Computed values

crystal & symmetry & case & functional & remark & result & experiment \\
\hline
KMnP & P4/nmm & -1.5% biaxial strain in the (001) plane & LDA & not the ground state & DOS within ~0.2 eV of EF 0.752 states/eV per atom; spin polarization near the Fermi level -41.52 %; largest local spin magnetic moment μ_spin 1.681 Bohr magnetons & unstrained KMnP (P4/nmm): ordered moment 3.96 μB (powder, for Mn, 12 K, neutron diffraction) \\
STaTe & F-43m & - & PET-MAD-S 1.6 (machine-learned potential) & - & volume 25 Å^3/atom & - \\
Li4Fe3NiO8 & R-3m & -3.6% biaxial strain in the (0001) plane & WC & - & net spin moment 0.3 Bohr magnetons per atom & - \\
B2GaN2Sb & Cm & at 4 GPa & rVV10 & - & unit cell dimension a 6.745 Å; unit-cell edge length b 6.590 Å; c 5.011 Å; density 4.041 g/cm3; nearest-neighbor distance averaged over all atoms 1.594 Å; shortest Ga–neighbor distance in the first coordination shell 1.994 Å & - \\
Cd2SSe & Cm & - & PBEsol & - & volume 26 Å^3/atom & - \\
HfNbS4 & - & two-dimensional crystal, +1.2% uniaxial strain along a shortest lattice vector & PBEsol & - & work function φ 5.5 eV & - \\
Al2C4Nb3Ti3 & P3m1 & +0.5% biaxial strain in the (0001) plane & PET-OMAD-S (machine-learned potential) & - & volume 13 Å^3/atom & - \\
body-centered cubic lanthanum metal & - & - & LAK & - & DOS within ~0.2 eV of EF 2.699 states/eV per atom; ⟨vF⟩ 2.850 10⁵ m/s & - \\
C5NZr6 & P-3m1 & - & SevenNet-0 (machine-learned potential) & without LO-TO splitting & highest-frequency Γ mode without LO–TO splitting 651 cm⁻¹ & - \\
CaIPZn & R3m & - & AM05 & - & calculated minimum direct energy gap 1.856 eV & - \\
wurtzite indium monoarsenide & - & - & GFN1-xTB (tight binding) & - & elastic tensor component C44 11.49 GPa; VRH Poisson's ratio 0.371; Vickers hardness (empirical model) 2.246 GPa; polycrystalline longitudinal sound velocity 3.602 km s⁻¹; transverse acoustic velocity vT in polycrystalline form 1.629 km s⁻¹; Debye temperature derived from elastic moduli 179.8 K & InAs (F-43m): Poisson's ratio 0.28 (polycrystal), Knoop hardness 3.8 GPa, longitudinal speed of sound 4.28 km/s, transverse speed of sound 2.35 km/s, Debye temperature 248 K \\
MnPS3 & C2/m & -1.5% uniaxial strain along [010] & rev-vdW-DF2 & - & effective mass of electrons 1.88 mₑ & - \\
CsCl-type AuZn & - & - & r²SCAN & - & DOS within ~0.2 eV of EF 0.223 states/eV per atom; ⟨vF⟩ 15.50 10⁵ m/s; modulus of rigidity (Hill average) 21.83 GPa; modulus of elasticity (Hill average) 62.16 GPa; elastic tensor component C11 142.0 GPa; elastic tensor component C12 132.6 GPa & C11 141.8 GPa (single crystal, ultrasonic pulse echo), C12 133.9 GPa (single crystal, experiment) \\
Ge7Pb & Pmm2 & +4.5% shear strain between [100] and [010] & PBEsol & - & DOS within ~0.2 eV of EF 0.085 states/eV per atom; energy relative to the unstrained structure 4.015 meV/atom; τ 1.147 GPa & - \\
AsIn2N & P-4m2 & - & SevenNet-l3i5 (machine-learned potential) & - & bulk elastic modulus 74 GPa & - \\
Al2Sc2InGa2N7 & Imm2 & - & PET-OMAD-S (machine-learned potential) & - & formation energy per atom -0.9 eV per atom & - \\